Al2InP2N (P3m1) was studied in HSEsol, where its calculated band gap equals 0.70 eV.

Within HSE06@PBE, Zn4SeS3 (P-43m) is found to have a calculated band gap of 3.03 eV.

Pt (Fm-3m) ((001) biaxial strain, ε = +1.5%) was studied in LDA, where its calculated band gap equals 0.00 eV. In the lab, unstrained Pt (Fm-3m) shows a band gap of 0 eV (a metal, no gap).

rock-salt CaS (Fm-3m) (at 1 GPa) was studied in PBE, where its calculated band gap equals 2.24 eV. Experimentally, CaS (Fm-3m) at ambient pressure has a band gap of 4.4 eV (indirect).

2H-SnS2 (P-3m1) (uniaxially strained by -1.5% along [1-100]) was studied in GW (G0W0 from PBE) (remark: doubtful: the step to a band edge, which was taken from another method's bands, may not hold here), where its calculated band gap equals 1.92 eV. As measured, unstrained SnS2 (P-3m1) has a band gap of 2.29 eV (300 K, piezoreflectance).

Within HSE06, 2H-InCuO2 is found to have a calculated band gap of 1.70 eV.

Zn2SSe (P-4m2) was studied in r²SCANh, where its calculated band gap equals 2.89 eV.

Within PBE, TiTaCN (P4/mmm) (on the lattice of TiHfCN) is found to have a calculated band gap of 0.00 eV.

Within B3LYP, AlGa2N3 (P3m1) ((0001) biaxial strain, ε = +1%) is found to have a calculated band gap of 4.01 eV. Experiment gives AlGa2N3 (alloy, P63mc) a band gap of 4.09 eV (film, photoluminescence peak).

AlBNAs (R3m) was studied in PBE+rVV10L, where its calculated band gap equals 0.25 eV.

Within PBEsol, HfC (Fm-3m) (on the lattice of TiC) is found to have a calculated band gap of 0.00 eV.

brucite MgH2O2 (P-3m1) (uniaxially strained by -1% along [11-20]) was studied in HSE06, where its calculated band gap equals 6.42 eV.

Within rSCAN, Au2S (Pn-3m) (P = 2 GPa) is found to have a calculated band gap of 2.33 eV.

Within GW (G0W0 from PBE), rock salt BaS (Fm-3m) is found to have a calculated band gap of 3.31 eV. Experimentally, it has a band gap of 3.81 eV (NaCl structure, 2 K, indirect, X-Gamma).

B3 AlP (uniaxially strained by +1% along [111]) was studied in PBEsol, where its calculated band gap equals 1.43 eV. Experiment gives unstrained AlP (F-43m) a band gap of 2.42 eV (298 K).

ZnO (F-43m) (+2.4% uniaxial strain along [110], other dimensions held) was studied in LDA, where its calculated band gap equals 0.58 eV. As measured, unstrained ZnO (zinc blende, F-43m) has a band gap of 3.27 eV.

GaAlScN3 (P3m1) was studied in r²SCAN, where its calculated band gap equals 1.79 eV.

wurtzite AlN (P = 4 GPa) was studied in GW (G0W0 from PBE), where its calculated band gap equals 5.99 eV. In experiments on AlN (wurtzite, P63mc) at ambient pressure, the band gap is 6.28 eV (300 K).

zinc blende GaP (F-43m) ((001) biaxial strain, ε = -0.75%) was studied in PBE0@PBE, where its calculated band gap equals 2.82 eV. Experimentally, unstrained GaP (cubic, F-43m) has a band gap of 2.26 eV (300 K).

GeSiC2 (P-4m2) ((100) biaxial strain, ε = +2%) was studied in GFN1-xTB (tight binding), where its calculated band gap equals 2.06 eV.

antifluorite K2Se (Fm-3m) (on the lattice of K2S) was studied in r²SCAN, where its calculated band gap equals 2.79 eV.

Within PBE, antifluorite Li2Se (Fm-3m) is found to have a calculated band gap of 2.95 eV.

Within GFN1-xTB (tight binding), 3C-SiC ((110) biaxial strain, ε = +1%) is found to have a calculated band gap of 1.88 eV. In experiments on unstrained SiC (3C, F-43m), the band gap is 2.2 eV (bulk).

rock salt NaCl (Fm-3m) was studied in HSE06@PBE, where its calculated band gap equals 6.46 eV. Experimentally, it has a band gap of 8.5 eV.

Within HSE06, zinc-blende InP (F-43m) (+2% uniaxial strain along [111], other dimensions held) is found to have a calculated band gap of 1.15 eV. In experiments on unstrained InP (F-43m), the band gap is 1.34 eV (298 K).

PbBrCl (P4/nmm) was studied in PBEsol, where its calculated band gap equals 2.43 eV.

Within HSE06, ceria (CeO2) (Fm-3m) (+2.25% biaxial strain in the (001) plane) is found to have a calculated band gap of 3.27 eV. As measured, unstrained CeO2 (Fm-3m) has a band gap of 3.19 eV.

zinc blende SiGe ((001) biaxial strain, ε = -1.6%) was studied in B3LYP, where its calculated band gap equals 1.61 eV. As measured, Si0.5Ge0.5 (alloy, amorphous) has an optical gap of 1.43 eV (film, hydrogenated a-Si,Ge:H, about 50 at.% Ge, magnetron sputtered, Tauc plot).

Within PBEsol, rock salt RbI (Fm-3m) is found to have a calculated band gap of 3.79 eV. In the lab, it shows a band gap of 6.1 eV (rocksalt).

wurtzite BN (P = 10 GPa) was studied in GFN1-xTB (tight binding), where its calculated band gap equals 9.85 eV. Experimentally, BN (phase not stated) at ambient pressure has a band gap of 6.4 eV (300 K, indirect).

Within PBEsol, Al3BN4 (P6_3mc) is found to have a calculated band gap of 3.39 eV.

hexagonal Li3P (P63/mmc) (-1% biaxial strain in the (0001) plane) was studied in PBEsol, where its calculated band gap equals 0.54 eV.